Compound, Symmetry, System, Method, Remark, Top optical phonon [cm-1], measured
Ni2AgCuIn2, "P3m1, No. 156", biaxially strained by -3% in the (11-20) plane, PBEsol, without LO-TO splitting, 242, -
Rh5Sb3, "Cmmm, No. 65", -, HSE06, without LO-TO splitting, 262, -
BaSnBiTaO6, "Cm, No. 8", -, PBEsol, without LO-TO splitting, 764, -
Cd2GeSiN4, "I-4, No. 82", -, PBEsol, without LO-TO splitting, 832, -
GaAl2P3, "Imm2, No. 44", -, r2SCAN, without LO-TO splitting, 447, -
LaGa3Al2, "P-3m1, No. 164", -, MACE-MPA-0 (machine-learned potential), without LO-TO splitting, 232, -
K6Hg3O, C2/m, -, PBEsol, without LO-TO splitting, 276, -
YHTeSe, Pm, -, r2SCAN+D3(BJ), without LO-TO splitting, 2371, -
6H-PbI2, -, -, LDA, without LO-TO splitting, 131, "PbI2 (layered hexagonal, P-3m1): highest zone-centre phonon = 94.1 cm⁻¹ (film, 300 K, Raman)"
Mg3Y, "Pm-3m, No. 221", -, PET-MAD-S 1.6 (machine-learned potential), without LO-TO splitting, 222, -
Cs2PdF6, "Fm-3m, No. 225", -, PBEsol, without LO-TO splitting, 587, -
Ga4PSb3, "R3m, No. 160", -, PET-OMAD-S (machine-learned potential), without LO-TO splitting, 335, -